Computed values

| Formula | Symmetry | System | Method | Remark | Bulk modulus B [GPa] | measured |
|---|---|---|---|---|---|---|
| Pt | - | - | r2SCAN | - | 275 | bulk modulus 278 GPa |
| RuNi$_6$Al | P4/mmm | - | SevenNet-0 (machine-learned potential) | - | 218 | - |
| Pb2TiZrO6 | Amm2 | - | MACE-MPA-0 (machine-learned potential) | doubtful: it relaxed to a cell whose proportions differ from the given one's by over 8% | 65 | PbZr0.5Ti0.5O3 (alloy): bulk modulus 76 GPa (ceramic, sample possibly porous) |
| InSc$_3$AlN$_5$ | Cm | - | PET-OMAD-S (machine-learned potential) | - | 202 | - |
| TaW2Ti | Pmmm | - | EAM (force field) | - | 209 | - |
| ScN | Fm-3m | on the lattice of InN | PBEsol | - | 126 | ScN (Fm-3m): bulk modulus 221 GPa (powder, synchrotron XRD in a diamond anvil cell to 53.9 GPa) |
| wurtzite ZnSe | P6$_3$mc | - | MACE-MPA-0+D3(BJ) (machine-learned potential) | - | 67 | ZnSe (F-43m): bulk modulus 59.5 GPa |
| Hf$_2$GeSiO$_8$ | I$\bar{4}$ | - | SevenNet-l3i5 (machine-learned potential) | - | 225 | - |
| rock-salt ZrN | Fm$\bar{3}$m | - | PBE | - | 250 | bulk modulus 216 GPa (single crystal, from measured single-crystal elastic constants) |
| K$_4$PtPdC$_4$ | P$\bar{3}$m1 | - | PET-OMat-S (machine-learned potential) | - | 37 | - |
| NaCsGeCl$_6$ | F$\bar{4}$3m | - | PET-MAD-S 1.6 (machine-learned potential) | - | 18 | - |
| SnSi$_4$Ge$_5$ | R3m | - | GFN1-xTB (tight binding) | - | 72 | - |
| Sn$_5$Ge$_3$Pb$_2$ | Cm | - | PET-MAD-S 1.6 (machine-learned potential) | - | 44 | - |
| Sc3MnBC3 | Cm | - | SevenNet-0 (machine-learned potential) | - | 128 | - |
| GaP | P-6m2 | - | LDA | - | 84 | GaP (cubic, F-43m): bulk modulus 89 GPa |
| rock-salt ScAs | Fm$\bar{3}$m | - | SevenNet-0 (machine-learned potential) | - | 80 | - |
| Co$_4$Ni$_3$Cu | Pmmm | - | EAM (force field) | - | 174 | - |
| LaSb2As3 | P-6m2 | - | PBE | - | 60 | - |
| IrCu3Al8 | C222 | - | PET-OMAD-S (machine-learned potential) | - | 114 | - |
| Al$_3$P$_2$Sb | P3m1 | - | r2SCAN | - | 75 | - |
| Mo$_3$Pd | Pm$\bar{3}$m | at the lattice parameters of Mo$_3$Ni | EAM (force field) | - | 150 | - |
| In$_2$Ga$_8$As$_5$Sb$_5$ | Cm | - | PET-OMat-S (machine-learned potential) | - | 48 | - |
| In$_2$Al$_2$GaN$_5$ | C2 | - | PET-OMat-S (machine-learned potential) | - | 154 | - |
| RuZrMo$_4$N$_6$ | P3m1 | - | MACE-MPA-0 (machine-learned potential) | - | 313 | - |
| SnPtS$_4$ | P$\bar{3}$m1 | - | PBE+D3(BJ) | - | 46 | - |
| Ba2GaSbO6 | P4/mmm | - | SevenNet-l3i5 (machine-learned potential) | - | 120 | - |
| Sr2ZrMnO6 | P4/mmm | - | PET-OMat-S (machine-learned potential) | not the ground state | 139 | - |
| FeCo$_2$Pt$_4$ | R$\bar{3}$m | - | EAM (force field) | - | 233 | - |
| SnSi$_3$ | P$\bar{4}$m2 | - | PET-MAD-S 1.6 (machine-learned potential) | - | 72 | - |
| SnPbGe$_2$ | P$\bar{4}$m2 | - | PET-OMat-S (machine-learned potential) | - | 41 | - |
| L12 Pt$_3$Al | - | - | PBE | - | 226 | - |
| Hg$_3$ZnSSe$_3$ | R3m | at the lattice parameters of Cd$_3$ZnSSe$_3$ | PET-OMat-S (machine-learned potential) | - | 51 | - |